formula, space group, theory, remark, enthalpy of formation [eV/atom], measured
Sr3HfNb2O9, P4/mmm, r2SCAN, -, -3.33, -
In2GaAlN4, P3m1, MACE-MPA-0 (machine-learned potential), -, -0.40, -
BaSrTi2O6, Amm2, WC, -, -3.37, -
AuCu5Sn6, C2/m, PBE, -, -0.05, -
GeHfO3, Pm-3m, PBEsol, doubtful, -2.25, -
BaSr7Zn4S12, Pm, PBEsol, -, -1.74, -
K2BaCo2F8, R-3m, PBE+U, -, -2.94, -
MgZnTi2O6, C2/c, PBEsol, -, -2.68, -
Ba2ZrTiO6, Fm-3m, WC, doubtful: it includes the strain energy of another functional's geometry, -3.29, -
NbSnSe4, P-3m1, PBE+D3(BJ), -, -0.54, -
In2GaAlO6, P-6m2, PBEsol+D3(BJ), doubtful: it includes the strain energy of another functional's geometry, -2.10, -
ScNaH2F2, R3m, revTPSS, doubtful: it includes the strain energy of another functional's geometry, -1.92, -
In3P2As, C222, PET-OMat-S (machine-learned potential), -, -0.23, -
WMoSe3Te, P3m1, rev-vdW-DF2, -, -0.48, -
Tl5VO4, Pmn21, PBE+U, -, -1.24, -
WCr3N4, P-6m2, MACE-MPA-0 (machine-learned potential), -, -0.43, -
Nb5MoN6, P-6m2, PBE, doubtful: it includes the strain energy of another functional's geometry, -1.03, -
LaYSc2O6, P4/mmm, PBEsol, -, -3.29, -
Nb4VN5, I4/m, SevenNet-l3i5 (machine-learned potential), -, -0.93, -
Fe3Pb, Fm-3m, PBE, -, 0.43, -
InCuSn2, Pmma, PBEsol, -, 0.06, -
LaGe2TaO6, P4/mmm, LAK, doubtful: it includes the strain energy of another functional's geometry, -1.70, -
GaAlNSb, P3m1, PBE, -, -0.06, -
PdNiSi, F-43m, PBE, -, -0.16, -
Mg2CdZn3Te6, P3m1, PBE, doubtful: it includes the strain energy of another functional's geometry, -0.58, -
Pb2RuGeO6, I4/m, PBEsol, -, -1.21, -
TlNaPb2I6, P4/mmm, r2SCAN, doubtful: it includes the strain energy of another functional's geometry, -0.85, -
ZrNbC2, R-3m, PBEsol, -, -0.81, -
Fe3Co2Pt, Cmmm, MACE-MPA-0 (machine-learned potential), doubtful: it relaxed to a cell whose proportions differ from the given one's by over 8%, -0.05, -
CdSb, Pbca, r2SCAN, doubtful: it includes the strain energy of another functional's geometry, -0.10, formation enthalpy -15.1 kJ/mol (298 K)
ordered Si1.5Ge1.5N4, R3, PBEsol, -, -0.65, -
Sb2S3, R-3m, SevenNet-0+D3(BJ) (machine-learned potential), -, -0.35, "Sb2S3 (Pnma): formation enthalpy -151.7 kJ/mol (298 K, EMF of concentration cells)"